Simulation summary

With HISS, we obtain for rhombohedral Ir2Zn3 (R-3m, rhombohedral) a mean atomic volume of 14 Å3/atom. With DFT-r2SCAN, we obtain for rhombohedral Al6Si5 (R-3c, rhombohedral) ((0001) plane strained biaxially by -1.6%) a mean atomic volume of 19 Å3/atom. Calculations on rhombohedral ordered Mg0.4Cd0.6S (R3m, rhombohedral) (P = 0.5 GPa) with DFT (LDA) yield a mean atomic volume of 23 Å3/atom. As measured, unstrained AuIn2 (Fm-3m) has a volume of 22.91 Å³/atom (diffraction). Calculations on blue gold (AuIn2) (+1.6% [111] uniaxial strain) with MS1 yield a mean atomic volume of 23 Å3/atom. In the lab, unstrained GeS2 (I-42d) shows a volume of 22.88 Å³/atom (diffraction). Calculations on tetragonal germanium(IV) sulfide (I-42d, tetragonal) ((001) plane strained biaxially by -1.5%) with PET-OMat-S (machine-learned potential) yield a mean atomic volume of 25 Å3/atom. Calculations on monoclinic ordered BiSeI0.5Br0.5 (Pm, monoclinic) (+1.6% [001] uniaxial strain) with r2SCAN+D4 yield a mean atomic volume of 34 Å3/atom. With PET-MAD-S 1.6 (machine-learned potential), we obtain for ScGa2AlN4 (R-3m) a mean atomic volume of 10 Å3/atom. Calculations on rhombohedral In2O6Zn3 (R3m, rhombohedral) ((0001) plane strained biaxially by +1.5%) with PET-OMAD-S (machine-learned potential) yield a mean atomic volume of 13 Å3/atom. With HISS, we obtain for trigonal CdPbS3Sn (P3m1, trigonal) ((0001) plane strained biaxially by +1.5%) a mean atomic volume of 24 Å3/atom. Calculations on triclinic AlGaHgSeTe3 (P1, triclinic) with DFT-r2SCAN yield a mean atomic volume of 31 Å3/atom. Calculations on triclinic PS2Se2Tl (P1, triclinic) with DFT-r2SCAN yield a mean atomic volume of 28 Å3/atom. With DFT-HSE06, we obtain for rhombohedral In5N3P2 (R-3m, rhombohedral) a mean atomic volume of 15 Å3/atom. With DFT (LDA), we obtain for monoclinic BrClGaI (P21/m, monoclinic) a mean atomic volume of 32 Å3/atom. With SOGGA, we obtain for cubic MgNiScZn (F-43m, cubic) a mean atomic volume of 16 Å3/atom. With optB88-vdW, we obtain for hexagonal BiInO2 (P63/mmc, hexagonal) ((11-20) plane strained biaxially by -3.6%) a mean atomic volume of 17 Å3/atom. Calculations on trigonal S3Se7SnW4 (P3m1, trigonal) with DFT (LDA) yield a mean atomic volume of 20 Å3/atom. With PET-OMAD-S (machine-learned potential), we obtain for Ga5N2P3 (Imm2) a mean atomic volume of 16 Å3/atom. Calculations on orthorhombic Mo4TaTi (Cmmm, orthorhombic) with HSE12s yield a mean atomic volume of 16 Å3/atom. Calculations on tetragonal GeLaMn (P4/nmm, tetragonal) with TM yield a mean atomic volume of 21 Å3/atom. With vdW-DF3-opt1, we obtain for tetragonal Al3CoPt2 (P4/mmm, tetragonal) a mean atomic volume of 13 Å3/atom. With DFT-r2SCAN, we obtain for cubic AlCl6Cs2Li (Fm-3m, cubic) (P = 1 GPa) a mean atomic volume of 25 Å3/atom. Experimentally, CoSb3 (Im-3) at ambient pressure has a volume of 23.05 Å³/atom (diffraction). Calculations on skutterudite cobalt triantimonide (P = 1.5 GPa) with r2SCAN+rVV10 yield a mean atomic volume of 23 Å3/atom. Calculations on monoclinic B4NbTi3 (Cm, monoclinic) with DFT-HSE06 yield a mean atomic volume of 11 Å3/atom. Calculations on orthorhombic CGe3PbSi3 (Pmm2, orthorhombic) ((100) plane strained biaxially by +1.2%) with DFT-r2SCAN yield a mean atomic volume of 21 Å3/atom.